Calculated properties

When monoclinic BaPd8P2 [C2/m] is calculated with HISS, the average DOS within approximately ±0.4 eV of the Fermi level is 0.287 states/eV per atom.

When a germanium substitutional on arsenic (site 2 of 3) in tetragonal La2MnCo3As4 [P-4m2] (1 in 16) is calculated with r2SCAN (remark: not the ground state), the net spin magnetisation per cell is 21.35 μB.

When the tetragonal SrCo2Ga2 (100) surface [P4/nmm] (4.2 Å film) is calculated with PBEsol, the average DOS within approximately ±0.2 eV of the Fermi level is 0.801 states/eV per atom, the degree of spin polarisation around EF is -12.24 % and the max. atomic spin moment ms is 1.316 μB.

When the monoclinic CaV3O8 (110) surface [C2/m] (4.7 Å film) is calculated with r²SCAN+rVV10, the conduction band minimum below the vacuum level is 5.52 eV.

We ran r2SCAN on tetragonal HfTiInAl [I4/mmm] and found that its volume per atom is 18.7 Å^3/atom.

When a (101)-oriented film of Mg2Y3Sc (about 14 Å thick ({301} on the underlying tetragonal axes), with In for the outermost Mg) is calculated with PBEsol, the average DOS within approximately ±0.2 eV of the Fermi level is 1.434 states/eV per atom.

We ran vdW-DF-C09 on a sulfur substitutional on selenium in trigonal Ge3SeTe2 [P3m1] (1 in 4) (remark: doubtful: it includes the strain energy of another functional's geometry) and found that its ΔE_sub is -0.29 eV.

When a freestanding sheet of monoclinic Zr2Se3Te [Cm] (1 layer) is calculated with HSE06+D3, the computed lowest direct band-gap energy E_dir is 0.641 eV.

When a freestanding sheet of trigonal SiBiTe3 [P-31m] (1 layer) is calculated with LDA, the cleavage energy is 0.19 J/m^2.

When monoclinic In3PAs2 [Pm] is calculated with r²SCAN+rVV10, the computed largest energy gap near the Fermi level is 0.331 eV and the computed gap between the highest occupied and lowest unoccupied levels is 0.331 eV. When In3PAs2 (alloy, F-43m) is measured, the band gap is 0.7 eV (0 K, transmission edge and photoluminescence).

We ran HSE06 on the cubic YRhPdZn (110) surface [F-43m] (6.8 Å film) (remark: doubtful) and found that its average DOS within approximately ±0.2 eV of the Fermi level is 0.393 states/eV per atom.

When a (11-20)-oriented film of Ti6GaN (about 12 Å thick (on the ordered crystal's own axes)) is calculated with HSE06, the E_vac − EF is 3.70 eV.

When La2Zn4Ga3Sn [C222] is calculated with r2SCAN, the average DOS within approximately ±0.4 eV of the Fermi level is 0.262 states/eV per atom.

We ran PBEsol on tetragonal RaMnSbF [P4/nmm] (remark: not the ground state) and found that its average DOS within approximately ±0.2 eV of the Fermi level is 0.554 states/eV per atom, its degree of spin polarisation around EF is -5.77 % and its max. atomic spin moment ms is 3.616 μB.

We ran r2SCAN on a neutral vacancy on the indium sublattice in tetragonal ScIr2In [P4/mmm] (32-atom cell) and found that its average DOS within approximately ±0.4 eV of the Fermi level is 0.376 states/eV per atom.

When a cadmium substitutional on indium in rhombohedral TlCu2InCl6 [R-3] (1 in 4) is calculated with r2SCAN, the cell length a is 6.691 Å, the lattice constant c is 21.55 Å, the average distance from the dopant site to its 6 nearest neighbors is 2.623 Å and the ΔV_atom/V_atom is 0.512 %.